Computed values

At the MACE-MPA-0 (machine-learned potential) level, CoPtRu6Si8 (Pm) shows a mean atomic volume of 14 Å³/atom.

According to r2SCAN, LiTiPb2O6 (R3) (+3% uniaxial strain along [1-100]) has a mean atomic volume of 13 Å³/atom.

At the HSE06+D3 level, C2H6Hg (P21/c) (at 1.5 GPa) shows a mean atomic volume of 10 Å³/atom.

At the HSE06+D3(BJ) level, Hf3PtS7Se (P3m1) shows a mean atomic volume of 20 Å³/atom.

According to MACE-MPA-0 (machine-learned potential), antiperovskite Ba3SnO (Pm-3m) (-3% uniaxial strain along [001]) has a mean atomic volume of 33 Å³/atom. Experimentally, unstrained Ba3SnO (Pm-3m) has a volume of 32.34 Å³/atom (diffraction).

At the HSE06+D3 level, C4H3N3 (Pc) (+3% uniaxial strain along [001]) shows a mean atomic volume of 11 Å³/atom. Measurements on unstrained C4H3N3 (Pc) find a volume of 10.74 Å³/atom (158 K, diffraction).

At the MACE-MPA-0 (machine-learned potential) level, Ir5CoAl4 (P4/mmm) (-0.5% biaxial strain in the (001) plane) shows a mean atomic volume of 13 Å³/atom.

According to PET-MAD-S 1.6 (machine-learned potential), α-quartz GeO2 has a mean atomic volume of 14 Å³/atom. Measurements on it find a volume of 13.53 Å³/atom (diffraction).